First-principles data

β1-trinickel silicide, biaxial ε_∥ = +1%, (001) plane; AM05; volume per atom: 10.5 Å³ per atom
SnHfS2Se2 (space group Pm, monoclinic); PBE+D3(BJ); volume per atom: 23.9 Å³ per atom
chalcopyrite lithium selenoindate; PBEsol; volume per atom: 25.9 Å³ per atom
hexagonal close-packed osmium, biaxial ε_∥ = +0.75%, (0001) plane; r²SCAN; volume per atom: 14.2 Å³ per atom; vs experiment: unstrained Os (P63/mmc): volume 13.98 Å³/atom (diffraction)
V2Ni (space group Fm-3m, cubic); r²SCAN; volume per atom: 14.2 Å³ per atom
Sn2AlLiP4 (space group I-4, tetragonal), at a pressure of 6 GPa; PET-OMat-S (machine-learned potential); volume per atom: 21.3 Å³ per atom
PbCdAsCl (space group P3m1, trigonal), at a pressure of 1.5 GPa; rev-vdW-DF2; volume per atom: 26.1 Å³ per atom
Ge3Si11 (space group Imm2, orthorhombic), under uniaxial strain of +1.5% in the [100] direction; Tersoff (force field); volume per atom: 20.7 Å³ per atom
Hf2SiGeO8 (space group Imm2, orthorhombic); r²SCAN; volume per atom: 10.5 Å³ per atom
GaAl2PAs2 (space group P3m1), at 0.5 GPa; r²SCAN; volume per atom: 22.0 Å³ per atom
TiZr2HfSi4 (space group Pm, monoclinic), biaxial ε_∥ = +0.8%, (100) plane; PBEsol; volume per atom: 16.7 Å³ per atom
SnZrPb2O6 (space group Fm-3m, cubic), at a pressure of 5 GPa; PET-MAD-S 1.6 (machine-learned potential); volume per atom: 13.6 Å³ per atom
SnTl4S4 (space group P-43m, cubic); PBEsol; volume per atom: 28.5 Å³ per atom; vs experiment: SnTl4S4 (P21/c): volume 28.52 Å³/atom (293 K, diffraction)
Si5CGe4 (space group Imm2), +1.5% biaxial strain in the (001) plane; GFN1-xTB (tight binding); volume per atom: 20.4 Å³ per atom
CuBi (space group P63/mmc), +3.6% uniaxial strain along [1-100]; PBE; volume per atom: 22.2 Å³ per atom
Ag2Se (disilver selenide) (space group Fm-3m, cubic); PBE; volume per atom: 22.3 Å³ per atom; vs experiment: Ag2Se (P212121): volume 19.80 Å³/atom (diffraction)